First-principles data

| Crystal | Space group | System | measured | Functional | Average volume per atom [Å^3/atom] |
|---|---|---|---|---|---|
| Li₂MgSi | P-43m, No. 215 | - | - | hybrid DFT (HSE06) | 15.9 |
| LiCoO2 | Fd-3m | - | LiCoO2 (R-3m): volume 8.06 Å³/atom (diffraction) | hybrid DFT (HSE06) | 7.8 |
| KAlSe₂ | C2/c, No. 15 | - | - | HSEsol | 27.7 |
| MgAgP | Fddd | - | - | r2SCAN+rVV10 | 20.5 |
| HgFe2Se4 | I-42m | - | - | r2SCAN+rVV10 | 24.3 |
| TlTaCl6 | F-43m | - | - | DFT-PBE | 33.5 |
| Hf₂Ni₂₁Be₆ | Fm-3m, No. 225 | - | - | DFT (r2SCAN) | 10.5 |
| CaC₃Cl₂ | P-3m1, No. 164 | - | - | r2SCAN+rVV10 | 18.9 |
| Ta₂WC₃ | P6₃/mmc, No. 194 | without spin polarization | - | DFT (r2SCAN) | 10.8 |
| Ca₂La₂GaBr₅ | C2/m, No. 12 | - | - | rev-vdW-DF2 | 32.8 |
| ZrS₂I₂ | C2/m, No. 12 | - | - | rev-vdW-DF2 | 31.1 |
| barium cerate | R-3, No. 148 | - | BaCeO3 (Pnma): volume 17.02 Å³/atom (298 K, diffraction) | DFT (r2SCAN) | 18.5 |